rhombohedral lanthanum aluminium oxide; BLYP; mean atomic volume: 11.6 Å^3/atom [measured: volume 10.85 Å³/atom (diffraction)]
ordered In0.75Ga0.25P (R3m, No. 160); GFN1-xTB (tight binding); mean atomic volume: 25.3 Å^3/atom
ordered In0.5Al0.5N (P3m1, No. 156); PET-OMAD-S+D3(BJ) (machine-learned potential); mean atomic volume: 12.7 Å^3/atom
Hf3Ta3Ti2 (Pmma, No. 51), 2/2 SL; MACE-MPA-0 (machine-learned potential); mean atomic volume: 19.6 Å^3/atom
Ru2Co3Ni3 (P-4m2, No. 115); PBE; mean atomic volume: 11.8 Å^3/atom
VWFe4Al2 (P4/mmm, No. 123), 1/1 SL; PET-OMat-S (machine-learned potential); mean atomic volume: 12.1 Å^3/atom
Ru2IrNi (I4/mmm, No. 139); PBE; mean atomic volume: 13.3 Å^3/atom
MoVTeSSe2 (P3m1, No. 156), 2/2 SL; rev-vdW-DF2; mean atomic volume: 20.7 Å^3/atom
MnFe2Co (P-6m2); PBE (remark: doubtful); mean atomic volume: 10.7 Å^3/atom
TaSnSe2S2 (Pm), 1 + 1 superlattice; PBE+D3(BJ); mean atomic volume: 23.1 Å^3/atom
InGa2P3 (P3m1); PBEsol; mean atomic volume: 21.8 Å^3/atom
W (Im-3m); PBEsol; mean atomic volume: 15.7 Å^3/atom [measured: volume 15.85 Å³/atom (diffraction)]
Ti2SiGe (Pmmm); LDA; mean atomic volume: 14.5 Å^3/atom
Hf2ZrCB2 (P3m1, No. 156); PET-OMat-S (machine-learned potential); mean atomic volume: 13.7 Å^3/atom
Au2AlPbO4 (P-6m2, No. 187), 2/2 SL; PBE; mean atomic volume: 14.2 Å^3/atom
CoRhNi2Cu2 (Pmm2, No. 25), 2/2 SL; PBEsol; mean atomic volume: 11.3 Å^3/atom
ordered PdGe0.5Si0.5 (Pmc2_1, No. 26); r²SCAN; mean atomic volume: 15.5 Å^3/atom
TaTiRu2Rh2Co2 (Pmmm), 2 + 2 superlattice; SevenNet-0 (machine-learned potential); mean atomic volume: 13.8 Å^3/atom
YTaO4 (P21); PBE; mean atomic volume: 12.1 Å^3/atom [measured: YTaO4 (P2/c): volume 12.25 Å³/atom (diffraction)]
In3GaAs2P2 (R3m, No. 160), 1/1 SL; PET-OMat-S (machine-learned potential); mean atomic volume: 26.6 Å^3/atom
PbHgSTe (P3m1); PBE; mean atomic volume: 35.9 Å^3/atom
Sn4TeSSe2 (P4/mmm, No. 123), 1/1 SL; optB88-vdW; mean atomic volume: 28.4 Å^3/atom
AlGaPAs (Pmm2, No. 25), 3/3 SL; GFN1-xTB (tight binding); mean atomic volume: 22.2 Å^3/atom
Mo4NiPtAg2 (Pmm2, No. 25), 1/1 SL; MACE-MPA-0 (machine-learned potential); mean atomic volume: 15.4 Å^3/atom
ordered AlAs0.5P0.5 (Pmmm, No. 47), 3/3 SL; PBE; mean atomic volume: 17.5 Å^3/atom
HgZnSeS (P3m1), 3 + 3 superlattice; PBE; mean atomic volume: 25.2 Å^3/atom
platinum (Fm-3m, No. 225); EAM (force field); mean atomic volume: 15.1 Å^3/atom [measured: volume 15.08 Å³/atom (diffraction)]
half-Heusler TiNiGe; PET-OMat-S (machine-learned potential); mean atomic volume: 15.1 Å^3/atom
paraelectric hexagonal YMnO3 (P63/mmc); LDA; mean atomic volume: 11.8 Å^3/atom [measured: YMnO3 (P63cm): volume 12.37 Å³/atom (180 K, diffraction)]
SnPbSeTe (P2_1/m, No. 11), 2/2 SL; PET-OMAD-S (machine-learned potential); mean atomic volume: 29.7 Å^3/atom
ordered Sn0.75Si0.125Ge0.125 (P-4m2, No. 115), 3/3 SL; PBEsol; mean atomic volume: 31.2 Å^3/atom
BaPbTi2O6 (Pmm2, No. 25), 1/1 SL; PBEsol; mean atomic volume: 12.6 Å^3/atom